Computed values

When wurtzite-derived BeSiN₂ (P = 10 GPa) is calculated with DFT-HSE06, the calculated direct gap Eg,dir is 6.653 eV. When Ba₂ScTaO₆ (I4/mmm) (cell parameters taken from Ba₂YTaO₆) is calculated with PET-MAD-S 1.6 (machine-learned potential), the lowest zone-centre optic mode frequency (negative when imaginary) is 73.84 cm^-1. When AlB2-type ZrB₂ (uniaxially strained by -2.4% along [1-100]) is calculated with DFT-r2SCAN, the cell volume per atom is 10 Å³ per atom. Measurements on unstrained ZrB2 (P6/mmm) find a volume of 10.18 Å³/atom (diffraction). When Cu2CdSnSe2Te2 (Fmm2) is calculated with PET-OMAD-S (machine-learned potential), the B0 is 54 GPa. When Sr2Zn3Al (Cm) is calculated with DFT-PBEsol, the ρ(300 K) is 42 uOhm cm. We ran DFT-PBEsol on ordered Ta₀.₅Nb₀.₅WP₂ (P-6m2) and found that its cell volume per atom is 15 Å³ per atom. When GaAlInB₂N₅ (Cm) is calculated with DFT-PBEsol, the calculated band gap Eg is 1.9 eV. When Sr₂TlInBr₂Cl₄ (P1) is calculated with vdW-DF-cx (remark: doubtful: it relaxed to a cell whose proportions differ from the given one's by over 8%), the CBM effective mass is 1.09 m₀. When Cu3Au-type Mn₃Ge is calculated with SevenNet-0 (machine-learned potential), the lowest zone-centre optic mode frequency (negative when imaginary) is -27.77 cm^-1. We ran DFT-PBEsol on Na2RuZnC6N6 (Fm-3m) (remark: without LO-TO splitting) and found that its highest phonon wavenumber at q = 0 (without LO–TO splitting) is 2199 cm^-1. We ran DFT-r2SCAN on zinc-blende GaN and found that its cell volume per atom is 11 Å³ per atom. In the lab, GaN (P63mc) shows a volume of 11.52 Å³/atom (diffraction). When ZrHfMo (I4mm) is calculated with optB88-vdW, the density of states within about 0.2 eV of the Fermi energy is 1.516 states/eV per atom and the mean carrier speed at the Fermi energy is 2.929 10⁵ m/s. When Al2CO (P-4m2) (-2% biaxial strain in the (001) plane) is calculated with DFT (LDA), the strain energy is 6.536 meV/atom and the avg. in-plane stress (+ = tension) is -4.740 GPa. We ran PBEsol+DMFT on Y2CrN (R-3m) (+1.5% biaxial strain in the (0001) plane) and found that its long-time d-shell moment in the paramagnet (maximum over sites) is 4.750 μ_B and its largest instantaneous d-shell magnetic moment is 4.781 μ_B. When CdSiP2 (I-42d) (+1.2% uniaxial strain along [110]) is calculated with DFT-r2SCAN, the cell volume per atom is 21 Å³ per atom. We ran DFT-PBEsol on CoNi₃Pt₂ (P3m1) and found that its calculated band gap Eg is 0.0 eV.